DFT results

Mg5Pt6Al (Immm, no. 71), substitutional nickel impurity at the platinum site (Ni(Pt)) (13-fold site), 1 in 12 / DFT (r2SCAN) / unit-cell edge length a 4.172 angstrom / lattice constant b 6.973 angstrom / c lattice constant 12.44 angstrom / average bond length at the dopant site (13 nearest neighbors) 2.797 angstrom / volume change per atom -0.869 %
InSbS2Se (P21/m, no. 11) / HSE06+D3 / unit-cell edge length a 6.466 angstrom / lattice constant b 5.315 angstrom / c lattice constant 7.913 angstrom / mass density 4.660 g/cm³ / average nearest-neighbour interatomic distance 2.497 angstrom / β (conventional cell) 95.72 °
Hf2TaSnS8 (P3m1, no. 156) / r²SCAN+D3(BJ) / unit-cell edge length a 3.572 angstrom / c lattice constant 23.59 angstrom
Ag6InSb (P-6m2), Cu substituting for Ag (site 1 of 2), 1 in 18 / DFT (r2SCAN) / unit-cell edge length a 6.038 angstrom / c lattice constant 4.749 angstrom / average bond length at the dopant site (12 nearest neighbors) 2.938 angstrom / volume change per atom -1.265 %
Nb4W3 (R-3m, no. 166) / DFT (r2SCAN) / unit-cell edge length a 4.577 angstrom / c lattice constant 19.56 angstrom / mass density 12.96 g/cm³ / average nearest-neighbour interatomic distance 2.778 angstrom / shortest interatomic distance 2.759 angstrom
Cs2CdGeTe4 (I-42m) / hybrid DFT (HSE06) / unit-cell edge length a 9.244 angstrom / c lattice constant 7.470 angstrom / mass density 5.001 g/cm³ / average nearest-neighbour interatomic distance 2.926 angstrom / shortest interatomic distance 2.610 angstrom
ZrIrAs (P-62m, no. 189) / DFT (PBEsol) / unit-cell edge length a 6.559 angstrom / c lattice constant 3.960 angstrom / mass density 12.10 g/cm³ / average nearest-neighbour interatomic distance 2.575 angstrom / shortest interatomic distance 2.492 angstrom
Ta2CrSe4Te2 (P3m1, no. 156) / rVV10 (remark: not the ground state; doubtful) / unit-cell edge length a 3.503 angstrom / c lattice constant 20.48 angstrom
Rh2Zn (I4/mmm, no. 139), substitutional indium impurity at the zinc site (In(Zn)), 1 in 9 / DFT (PBEsol) / unit-cell edge length a 2.723 angstrom / c lattice constant 11.04 angstrom / average bond length at the dopant site (12 nearest neighbors) 2.723 angstrom / volume change per atom 1.771 %
AgCuZnSiTe4 (I-4, no. 82), substitutional germanium impurity at the silicon site (Ge(Si)), 1 in 4 / DFT (r2SCAN) / unit-cell edge length a 6.090 angstrom / c lattice constant 12.24 angstrom / average bond length at the dopant site (4 nearest neighbors) 2.637 angstrom / volume change per atom 0.611 %
dinickel boride (Ni2B) (I4/mcm, no. 140), substitutional gallium impurity at the boron site (Ga(B)), 1 in 8 / DFT (r2SCAN) / unit-cell edge length a 5.021 angstrom / c lattice constant 4.270 angstrom / average bond length at the dopant site (10 nearest neighbors) 2.288 angstrom / volume change per atom 5.211 %
InPS2Se2 (P1, no. 1), substitutional yttrium impurity at the indium site (Y(In)), 1 in 6 / DFT (r2SCAN) / unit-cell edge length a 5.960 angstrom / lattice constant b 6.098 angstrom / c lattice constant 6.250 angstrom / average bond length at the dopant site (4 nearest neighbors) 2.748 angstrom / volume change per atom 0.994 %
LaIr4Ge6, (001) film, about 9 Å thick (on the ordered crystal's own axes) / DFT (PBEsol) / unit-cell edge length a 6.653 angstrom / average nearest-neighbour interatomic distance 2.496 angstrom / vertical distance between the top and bottom atoms 8.325 angstrom
Ca2GeSiN4 (I-4) / DFT (r2SCAN) / unit-cell edge length a 5.340 angstrom / c lattice constant 7.060 angstrom
chalcopyrite AgInS2 (I-42d), Sc substituting for Ag, 1 in 8 / DFT (r2SCAN) / unit-cell edge length a 5.921 angstrom / c lattice constant 11.44 angstrom / average bond length at the dopant site (4 nearest neighbors) 2.486 angstrom / volume change per atom 1.829 %
Cd3Zn2S5 (Imm2) / hybrid DFT (HSE06) / unit-cell edge length a 4.010 angstrom / lattice constant b 20.12 angstrom / c lattice constant 5.733 angstrom / mass density 4.512 g/cm³ / average nearest-neighbour interatomic distance 2.413 angstrom / shortest interatomic distance 2.351 angstrom
TiVRhGa (F-43m, no. 216) / DFT (r2SCAN) / unit-cell edge length a 6.132 angstrom / mass density 7.819 g/cm³ / average nearest-neighbour interatomic distance 2.655 angstrom / shortest interatomic distance 2.655 angstrom
Mg3Zn5Se4Te4 (Pm) / hybrid DFT (HSE06) / unit-cell edge length a 10.14 angstrom / lattice constant b 4.265 angstrom / c lattice constant 10.15 angstrom
Sr5PtAg2 (C2/c, no. 15), substitutional cadmium impurity at the silver site (Cd(Ag)), 12.5% Cd / DFT (r2SCAN) / unit-cell edge length a 18.45 angstrom / lattice constant b 7.589 angstrom / c lattice constant 8.444 angstrom / average bond length at the dopant site (8 nearest neighbors) 3.515 angstrom / volume change per atom 0.755 %
InGa3Sb4 (P3m1, no. 156), substitutional aluminum impurity at the indium site (Al(In)), 1 in 4 / DFT (r2SCAN) / unit-cell edge length a 4.381 angstrom / c lattice constant 14.46 angstrom / average bond length at the dopant site (4 nearest neighbors) 2.660 angstrom / volume change per atom -1.632 %
β-SrCN2 (R-3m) / hybrid DFT (HSE06) / unit-cell edge length a 3.984 angstrom / c lattice constant 15.06 angstrom / mass density 3.072 g/cm³ / average nearest-neighbour interatomic distance 1.578 angstrom / shortest interatomic distance 1.225 angstrom [experiment: a = 3.973, c = 15.028 Å (293 K, diffraction)]
NiAg8 (I4/mmm, no. 139) / DFT (r2SCAN) / unit-cell edge length a 8.604 angstrom / c lattice constant 4.011 angstrom
Mo3VSe8 (Pmm2, no. 25) / r²SCAN+rVV10 / unit-cell edge length a 3.309 angstrom / lattice constant b 12.91 angstrom / c lattice constant 5.744 angstrom
zinc-blende gallium mononitride, substitutional ruthenium impurity at the gallium site (Ru(Ga)), 1 in 16 / DFT (r2SCAN) / unit-cell edge length a 4.514 angstrom / average bond length at the dopant site (4 nearest neighbors) 2.015 angstrom / volume change per atom 1.107 %